Simulation summary

We ran DFT-PBE on neutral antisite tin on the germanium sublattice (Sn_Ge) (next to 4 Si) in SnSi3Ge4 (Pmm2) (32-atom cell, from the pure elements) and found that its formation energy is 0.34 eV.
We ran SevenNet-0 (machine-learned potential) on Al3In (Pm-3m) and found that its volume is 19.4 Å³/atom.
We ran MACE-MPA-0 (machine-learned potential) on neutral antisite tantalum on the niobium sublattice (Ta_Nb) in TaNbP2 (Imm2) (36-atom cell, from the pure elements) and found that its formation energy is 0.23 eV.
When the (11-20) surface of CoPtCu (P3m1) (4.0 Å film) is calculated with DFT-r2SCAN (remark: doubtful: it includes the strain energy of another functional's geometry), the surface energy is 1.96 J/m2.
We ran DFT-PBE on the (001) surface of IrCoGeSi (P21) (9.6 Å film) and found that its surface energy is 1.35 J/m2.
We ran PET-MAD-S 1.6+D3(BJ) (machine-learned potential) on the CuPt-ordered In2PAs(11-20) surface (8.5 Å film) and found that its surface energy is 0.76 J/m2.
When the (001) surface of rock-salt NbC (Fm-3m) (13.3 Å film) is calculated with DFT-r2SCAN, the work function is 3.63 eV. In the lab, NbC (Fm-3m) shows a work function of 4.1 eV.
We ran DFT-PBE on the Zr3Ga2(100) surface (P4/mbm) (14.5 Å film) and found that its density of states within about 0.2 eV of the Fermi level is 1.172 states/eV per atom.
When Ti2CrN3 (P-3m1) is calculated with DFT-PBEsol, the lattice constant a is 2.970 Å, the lattice constant c is 7.057 Å, the density is 5.847 g/cm³, the mean distance to the nearest neighbour is 2.069 Å and the shortest distance between two atoms is 2.043 Å.
We ran rev-vdW-DF2 on a 2D form of Ge2SeTe (Pmc2_1) (1 layer) and found that its electron affinity is 3.69 eV.
When the alpha-cristobalite silica(100) surface (P4_32_12) (5.1 Å film) is calculated with HSE06@PBE, the calculated band gap is 7.46 eV. As measured, bulk SiO2 (phase not stated) has a band gap of 9.0 eV (indirect).
When CoCuSn2 (P-3m1) is calculated with RPBE, the density of states within about 0.2 eV of the Fermi level is 0.641 states/eV per atom and the mean Fermi velocity is 5.373 10⁵ m/s.
When MgMnGe (P4/nmm) is calculated with DFT-PBEsol, the lattice constant a is 3.828 Å, the lattice constant c is 6.442 Å, the density is 5.344 g/cm³, the mean distance to the nearest neighbour is 2.556 Å and the shortest distance between two atoms is 2.446 Å. In the lab, MgMnGe (P4/nmm) shows a = 3.963, c = 6.55 Å (diffraction).
When a 2D form of chromium silicon telluride (CrSiTe3) (R-3) (2 layers) is calculated with PBE+D3(BJ), the mean electron effective mass is 0.61 m_e.
We ran PW91 on the (010) surface of Y3Ru (Pnma) (9.1 Å film) and found that its calculated band gap is 0.00 eV.
When a neutral gallium-site vacancy (V_Ga) (site 3 of 4) in In2Ga4AsSb5 (Pm) (24-atom cell, from the pure elements) is calculated with DFT-PBEsol, the formation energy is 1.50 eV.
We ran PET-OMat-S (machine-learned potential) on Fe3RuZn2Ge2 (I4mm) and found that its shear modulus (Hill average) is 44.22 GPa, its Young's modulus (Hill average) is 118.9 GPa and its highest zone-centre vibration of the computed cell is 268.9 cm⁻¹.
We ran DFT-PBE on fluorite-type LuH2 (Fm-3m) and found that its formation energy is -0.69 eV/atom. Experiment gives it a formation enthalpy of -208 kJ/mol, or -0.719 eV/atom.
We ran DFT-PBEsol on a neutral Al vacancy (site 3 of 3) in GaAlP2 (P3m1) (36-atom cell) and found that its largest spin moment on one atom is 0.237 μB.
We ran DFT-PBE on the LaAgO2(11-20) surface (R-3m) (5.8 Å film) and found that its calculated band gap is 2.12 eV.
We ran SevenNet-0 (machine-learned potential) on SrCaPt2Cd (Imm2) and found that its bulk modulus is 69 GPa.
We ran DFT-PBE on the FeSbAs(100) surface (Pmn2_1) (6.0 Å film) (remark: doubtful) and found that its density of states within about 0.2 eV of the Fermi level is 1.062 states/eV per atom.
We ran DFT-r2SCAN on a neutral oxygen-site vacancy (V_O) in Sc4O3S3 (R32) (30-atom cell) and found that its mean outward shift of the defect site's first shell of neighbours is 0.181 Å and its largest shift of a host atom is 0.268 Å.
We ran r2SCAN+D3(BJ) on a 2D form of aluminum chloride (AlCl3) (C2/m) (3 layers) and found that its electron affinity is 2.18 eV.